| Compound | Symmetry | System | measured | Functional | Remark | Cell volume per atom [A^3/atom] |
|---|---|---|---|---|---|---|
| La₀.₂₅Y₀.₇₅AgSb₂ | P4/nmm | random solid solution | - | r2SCAN+rVV10 | - | 24.8 |
| BiV0.25As0.75O4 | I41/a | random alloy | - | DFT-r2SCAN | - | 12.7 |
| MnBaP₂O₇ | P2₁/c | - | - | r2SCAN+U | - | 14.1 |
| α-Po | - | - | volume 37.43 Å³/atom (283 K, diffraction) | r2SCAN+rVV10 | - | 36.5 |
| beta-Si₃N₄ | - | - | volume 10.39 Å³/atom (150 K, diffraction) | DFT-r2SCAN | - | 10.4 |
| MoS₁.₇₄₄O₀.₂₅₆ | R3m | random solid solution | - | r2SCAN+rVV10 | - | 17.5 |
| Ag₀.₄₆₇Cu₁.₅₃₃ZnSnS₄ | I4̄2m | random solid solution | - | DFT-r2SCAN | - | 20.5 |
| Mg₀.₆₂₅Cu₀.₃₇₅WO₄ | P2/c | random solid solution | - | DFT-r2SCAN | - | 10.9 |
| orthorhombic PdSe₂ | - | - | volume 21.20 Å³/atom (diffraction) | r2SCAN+rVV10 | - | 21.9 |
| Re₀.₇₅Hf₀.₂₅ | P6₃/mmc | random solid solution | - | DFT-r2SCAN | The cell didn't keep the structure that is given, since the atoms of one kind of site moved 0.42 Å together, its atoms lie 0.40 Å (rms) from their sites and it was strained by 11%, so its values are those of a distorted form | 16.0 |
| Mg2Si0.486Sn0.514 | Fm-3m | random alloy | - | DFT-r2SCAN | - | 23.5 |
| AlY₂Si₂ | Immm | - | volume 20.17 Å³/atom (diffraction) | DFT-r2SCAN | - | 20.4 |